Formula, Space group, Case, experimental value, Method, Remark, Result
Hg5MgS2Te4, P3m1, (0001) plane strained biaxially by -1.2%, -, TM, -, average volume per atom 31.0 Å^3/atom
CCr2Ni2, R-3m, keeping the Cr2Rh2C lattice, -, vdW-DF2, -, calculated energy gap 0.00 eV
BaTiAs2O8, P-3, +1.5% biaxial strain in the (0001) plane, -, PBEsol, -, average volume per atom 14.6 Å^3/atom
CdB2O4 (cadmium metaborate), I4/m, -, -, mTASK, -, hole effective mass (harmonic mean over directions) 1.601 m_0
H11NO2Si4Te, Pmn2_1, -, -, TASK, -, conduction-band effective mass 2.26 m_0
Cu2InBSe4, C2, -, -, optPBE-vdW, -, median energy of optical transitions 3.753 eV
MoPd2, Cmcm, -, -, LDA, doubtful: it includes the strain energy of another functional's geometry, enthalpy of formation -0.13 eV atom⁻¹
In2O6PtSn, R3, -, -, r²SCAN+rVV10, -, N(E) within ~0.2 eV of E_F 0.404 states/eV per atom
CCl3F3Ge, C2/m, -, -, DD-r²SCANH, -, calculated minimum direct band gap 9.298 eV
Al4CeIrSi2, P4/mmm, -, "band gap 0 eV (a metal, no gap)", PBEsol+SOC, -, calculated energy gap 0.00 eV
In4AlN3As2, Cm, +2% uniaxial strain along [010], -, r²SCAN, -, average volume per atom 18.6 Å^3/atom
ZrS, P4/nmm, "+3% biaxial strain in the (110) plane, other dimensions held", -, PET-MAD-S 1.6 (machine-learned potential), doubtful: it relaxed to a cell whose proportions differ from the given one's by over 8%, ΔE vs. the undeformed cell 18.57 meV per atom; mean biaxial stress (tension positive) 4.706 GPa